[HSE06] rhombohedral lanthana (La2O3) in No. 167, (0001) slab, film thickness 7.7 Å: calculated smallest direct gap = 3.372 eV; vs experimental value: La2O3 (C-form, Ia-3): optical gap 5.6 eV (film, onset of strong absorption, UV absorption edge)
[rev-vdW-DF2] tetragonal Cs2TeCl4Br2(100) in No. 139, film thickness 11.3 Å: calculated smallest direct gap = 2.356 eV
[HISS+SOC] triclinic lithium cadmium borate (LiCdBO3) in No. 2, (001) slab, film thickness 11.0 Å: calculated smallest direct gap = 5.528 eV
[HSE06] LiC2HO2 in P-1, (010) surface, 4.7 Å film: calculated smallest direct gap = 4.571 eV
[HSE06] Ca2LaTaO6 in C2/m, (010) surface, 8.8 Å film (remark: doubtful: the cells may differ in a second way, such as a distortion that only some of them made, so their differences needn't come from the stated change): calculated smallest direct gap = 3.735 eV
[HSE06] trigonal ordered Si0.5Sn0.5(10-10) in No. 164, slab thickness 14.7 Å, H-passivated: calculated smallest direct gap = 1.294 eV, surface energy relative to the bulk and H2 molecules = 0.237 J/m²
[WC] Mg2Zn3S3Te2 in R3m, (11-20) surface, 8.2 Å film: calculated smallest direct gap = 2.350 eV
[HSE06] orthorhombic ScNbPt2Sn2 intermetallic in No. 31, (100) slab, film thickness 8.8 Å: calculated smallest direct gap = 0.271 eV
[HSE06] ScInSe2 in R-3m, (11-20) surface, 7.7 Å film: calculated smallest direct gap = 1.923 eV
[HISS] tetragonal ordered Mg0.5Zn0.5O(100) in No. 115, film thickness 8.1 Å: calculated smallest direct gap = 4.443 eV; vs experimental value: Mg0.5Zn0.5O (alloy, P63mc): band gap 4.5 eV (film)
[HSE06] orthorhombic cadmium mercury oxide Cd2HgO3(010) in No. 44, film thickness 21.7 Å: calculated smallest direct gap = 0.658 eV
[r2SCAN+D3(BJ)] tetragonal barium hafnium oxide Ba2HfO4(001) in No. 139, film thickness 6.7 Å (remark: doubtful: the cell, or its vacuum, may be too small for this result): calculated smallest direct gap = 3.178 eV
[HISS] orthorhombic magnesium zinc oxide Mg2ZnO3(010) in No. 40, film thickness 4.0 Å: calculated smallest direct gap = 4.385 eV
[HSE06] Na2CdTiO4 in I-4, (100) surface, 12.7 Å film: calculated smallest direct gap = 3.853 eV
[HSE06] rhombohedral cesium gold arsenide Cs5AuAs2(11-20) in No. 166, film thickness 15.3 Å: calculated smallest direct gap = 0.594 eV
[sX-LDA] monoclinic ordered Sb2SSe0.5Te1.5 in No. 8: calculated smallest direct gap = 0.610 eV, hole mass (harmonic mean over directions) = 1.061 m_e
[HSE06] trigonal magnesium yttrium copper phosphide MgYCuP2(11-20) in No. 156, film thickness 12.0 Å: calculated smallest direct gap = 1.718 eV
[vdW-DF3-opt2] tetragonal strontium lead selenide SrPbSe2(110) in No. 123, film thickness 15.4 Å: calculated smallest direct gap = 0.972 eV
[HISS+SOC] orthorhombic sodium monouranate (Na2UO4) in No. 55, (100) slab, film thickness 5.7 Å: calculated smallest direct gap = 4.745 eV
[rVV10] PbZnTe2 in R3m, sheet, 1 layer: calculated smallest direct gap = 1.278 eV
[HSE06] LiSeAsS in Cm, (010) surface, 7.9 Å film: calculated smallest direct gap = 1.284 eV
[r2SCAN] rhombohedral GaAl3BAs5(11-20) in No. 160, film thickness 7.8 Å: calculated smallest direct gap = 1.378 eV
[HISS+SOC] monoclinic iridium indium oxide IrInO4(001) in No. 13, film thickness 10.6 Å (remark: doubtful): calculated smallest direct gap = 1.629 eV
[TASK] barium gold phosphide Ba2AuP, (110) thin film, thickness t ≈ 8 Å (ordered-cell indices): calculated smallest direct gap = 1.093 eV